zinc blende aluminum monophosphide (space group F-43m, no. 216), -4.5% biaxial strain in the (001) plane, other dimensions held by HSE06 => calculated smallest direct gap 4.569 eV [experiment: unstrained AlP (zincblende, F-43m): smallest direct gap = 3.63 eV (4 K, optical)]
monoclinic sodium azide by vdW-DF-C09 => calculated smallest direct gap 4.303 eV
B3 beryllium telluride, +2.4% biaxial strain in the (110) plane by PBEsol => calculated smallest direct gap 3.172 eV [experiment: unstrained BeTe (F-43m): smallest direct gap = 4.2 eV]
trigonal AlBN2 (space group P3m1, no. 156), -2.25% uniaxial strain along [1-100], other dimensions held by HSE06@PBE => calculated smallest direct gap 6.651 eV
antifluorite sodium monoxide, at 7.5 GPa by PBE0@PBE => calculated smallest direct gap 4.754 eV
hexagonal diamond elemental silicon (space group P6_3/mmc, no. 194) by GW (G₀W₀@PBE) => calculated smallest direct gap 1.635 eV [experiment: Si (Fd-3m): smallest direct gap = 3.48 eV]
cristobalite-type boron orthophosphate (space group I-4, no. 82), at 4 GPa by HSE06@PBE => calculated smallest direct gap 10.12 eV
β-Mg3As2 (space group P-3m1) by PBEsol => calculated smallest direct gap 0.910 eV [experiment: Mg3As2 (cubic, Ia-3): band gap = 2.6 eV]
zinc monoxide (ZnO), +1.6% biaxial strain in the (0001) plane by PBEsol+U => calculated smallest direct gap 1.229 eV [experiment: unstrained ZnO (P63mc): band gap = 3.4 eV]
α-germanium(II) telluride, +2.4% biaxial strain in the (0001) plane, other dimensions held by B3PW91 => calculated smallest direct gap 1.429 eV
aluminium arsenide (AlAs), at 6 GPa by GW (G₀W₀@PBE) => calculated smallest direct gap 3.592 eV [experiment: AlAs (F-43m) at ambient pressure: smallest direct gap = 3.0 eV (300 K)]
aluminium nitride (AlN), +2.4% biaxial strain in the (0001) plane, other dimensions held by HSE06 => calculated smallest direct gap 4.923 eV [experiment: unstrained AlN (hexagonal, P63mc): band gap = 5.9 eV (293 K)]
B3N2As (space group I-4m2), -2% uniaxial strain along [100] by r2SCAN+rVV10 => calculated smallest direct gap 0.944 eV
tetragonal B2AsSb (space group P-4m2, no. 115), -2.25% biaxial strain in the (001) plane by LDA => calculated smallest direct gap 0.987 eV
perovskite potassium trifluoromagnesate (space group Pm-3m, no. 221) by HSE06 => calculated smallest direct gap 9.834 eV
trigonal strontium magnesium arsenide (SrMg2As2) (space group P-3m1, no. 164) by HSE06@PBE => calculated smallest direct gap 2.349 eV
tetragonal B2NP (space group P-4m2, no. 115), +3% uniaxial strain along [001] by GW (G₀W₀@LDA) => calculated smallest direct gap 1.738 eV
gallium(III) antimonide (GaSb), +2% uniaxial strain along [001] by r2SCAN+rVV10 => calculated smallest direct gap 0.361 eV [experiment: unstrained GaSb (zinc blende, F-43m): band gap = 0.72 eV (300 K, optical absorption)]
tetragonal ordered Sn0.5Si0.5O2 (space group I-4, no. 82), on the lattice of GeSiO4 by PBEsol => calculated smallest direct gap 3.694 eV
wurtzite zinc monosulfide (space group P6_3mc, no. 186), started as wurtzite by HSEsol => calculated smallest direct gap 3.393 eV [experiment: band gap = 3.91 eV (2H, 2 K, gap at Gamma)]
tetragonal magnesium zinc oxide (MgZn2O3) (space group I4/mmm, no. 139), -1.5% uniaxial strain along [001] by HSE06 => calculated smallest direct gap 4.494 eV [experiment: MgZn2O3 (alloy, P63mc): band gap = 3.99 eV (film, optical transmission)]
rock salt cadmium monosulfide by r2SCANh => calculated smallest direct gap 3.146 eV [experiment: CdS (P63mc): band gap = 2.42 eV]
zinc blende carborundum, +4.5% uniaxial strain along [111], other dimensions held by PBEsol => calculated smallest direct gap 4.124 eV [experiment: unstrained SiC (3C, F-43m): smallest direct gap = 5.8 eV (X5v-X1c critical point transition, assigned with band calculation, reflectivity)]
trigonal BAl2PAs2 (space group P3m1, no. 156) by PBEsol+D3(BJ) => calculated smallest direct gap 0.607 eV
cubic potassium metatantalate, -3.6% biaxial strain in the (001) plane, other dimensions held by HSE06@PBE => calculated smallest direct gap 4.610 eV [experiment: unstrained KTaO3 (Pm-3m): smallest direct gap = 4.35 eV (single crystal, spectroscopic ellipsometry)]
antifluorite K2Se (space group Fm-3m), at 3 GPa by GW (G₀W₀@PBE) => calculated smallest direct gap 4.391 eV
YAlN2 (space group P3m1) by HSE06@PBE => calculated smallest direct gap 3.593 eV
wurtzite magnesium monosulfide by r2SCAN0 => calculated smallest direct gap 5.641 eV
anatase-type zirconium(IV) oxide by PBEsol => calculated smallest direct gap 4.103 eV [experiment: ZrO2 (monoclinic, P21/c): smallest direct gap = 5.3 eV (electron energy loss spectroscopy)]
K2S (space group Fm-3m), at 6 GPa by GW (G₀W₀@PBE) => calculated smallest direct gap 5.194 eV
tetragonal potassium technetium selenide (KTcSe4) (space group I4_1/a, no. 88) by B3LYP (remark: doubtful) => calculated smallest direct gap 0.991 eV
Nowotny–Juza lithium zinc phosphide, at 6 GPa by LDA => calculated smallest direct gap 2.140 eV